Computed values

Formula; Space group; Theory; Result; lab value
Li₂CuSb; #216; HSE06 hybrid DFT; "calculated Eg^dir 1.79 eV; theoretical density 5.24 g/cm^3; E_hull (compound itself excluded from the hull) -11 meV/atom"; -
PdClF; #80; HSE06 hybrid DFT; calculated Eg^dir 1.87 eV; -
KSnCl₃; #221; HSEsol; "calculated Eg^dir 1.01 eV; calculated Eg (with SOC) 0.63 eV; theoretical density 2.65 g/cm^3; E_hull (compound itself excluded from the hull) 83 meV/atom"; -
HgIn₂Te₂; #166; r²SCAN+rVV10; calculated Eg^dir 0.89 eV; -
α-PbF₂; #62; HSE06 hybrid DFT; calculated Eg^dir 5.08 eV; PbF2 (Fm-3m): band gap 5.84 eV (298 K, reflectance)
ordered K₀.₅Li₀.₅F; #129; r²SCAN0; "calculated Eg^dir 10.48 eV; theoretical density 2.71 g/cm^3; E_hull (compound itself excluded from the hull) 7 meV/atom"; -
HfClF3; I4mm; r2SCAN meta-GGA; calculated Eg^dir 3.90 eV; -
KAl(SO₄)₂; #12; HSE06 hybrid DFT; "calculated Eg^dir 7.83 eV; theoretical density 2.66 g/cm^3; E_hull (compound itself excluded from the hull) -35 meV/atom"; KAl(SO4)2 (P321): density 2.75 g/cm³
MnW2I8; C2/m; r²SCAN+U+rVV10; calculated Eg^dir 2.24 eV; -
KGaO₂; #33; GGA-PBE; calculated Eg^dir 3.03 eV; -
monoclinic Rb₂KScF₆; -; r2SCAN meta-GGA; calculated Eg^dir 7.62 eV; -
Cs2HfSe3; Cmcm; GGA-PBE; calculated Eg^dir 1.61 eV; -
RbAgCrO₄; #159; HSE06 hybrid DFT; calculated Eg^dir 3.57 eV; -
GdAsO₄; #63; r²SCAN+rVV10; calculated Eg^dir 4.89 eV; -
Na2Pd3Se4; Fmmm; HSE06 hybrid DFT; calculated Eg^dir 1.21 eV; -
MgZnSi₂P₄; #5; HSE06 hybrid DFT; calculated Eg^dir 2.03 eV; -
K₃TiS₄; #25; HSE06 hybrid DFT; calculated Eg^dir 1.77 eV; -
Mn4PdTe4; I-42m; r²SCAN+rVV10; calculated Eg^dir 1.08 eV; -
PbMn3O4; I-42m; r²SCAN+U; calculated Eg^dir 2.13 eV; -
Ca₂MnWO₆; #146; r²SCAN+U; calculated Eg^dir 2.53 eV; -
Cs₂CuScCl₆; #225; r²SCAN+rVV10; calculated Eg^dir 2.12 eV; -
MoSI; #216; HSE06 hybrid DFT; calculated Eg^dir 1.95 eV; -
LiBe(CO₃)F; #146; HSE06 hybrid DFT; "calculated Eg^dir 8.54 eV; theoretical density 1.89 g/cm^3; E_hull (compound itself excluded from the hull) -4 meV/atom"; -
K2LiYP2; Ibam; HSEsol; "calculated Eg^dir 1.95 eV; theoretical density 2.40 g/cm^3; E_hull (compound itself excluded from the hull) 51 meV/atom"; -
Ca₂FeH₆; #225; HSE06 hybrid DFT; calculated Eg^dir 3.91 eV; -
TiIF₃; #63; HSE06 hybrid DFT; calculated Eg^dir 0.90 eV; -
CsTlO2; P41212; HSE06 hybrid DFT; calculated Eg^dir 2.52 eV; -
Ruddlesden-Popper Sr2TiO4; I4/mmm; r²SCANh; "calculated Eg^dir 3.46 eV; calculated Eg (with SOC) 3.29 eV; theoretical density 5.05 g/cm^3; E_hull (compound itself excluded from the hull) -11 meV/atom"; band gap 3.46 eV (K2MgF4-type layered perovskite, powder, diffuse reflectance spectroscopy), density 4.7 g/cm³
Rb₃CuSnO₅; #11; HSE06 hybrid DFT; calculated Eg^dir 3.00 eV; -
Ca2CdAs2; Cmc21; HSEsol; "calculated Eg^dir 1.58 eV; theoretical density 4.58 g/cm^3; E_hull (compound itself excluded from the hull) -51 meV/atom"; band gap 1.0 eV (UV/vis absorption)
Bi₄O₅Te; #12; HSE06 hybrid DFT; calculated Eg^dir 2.26 eV; -
SbOSeCl₇; #1; r²SCAN+D4; calculated Eg^dir 2.62 eV; -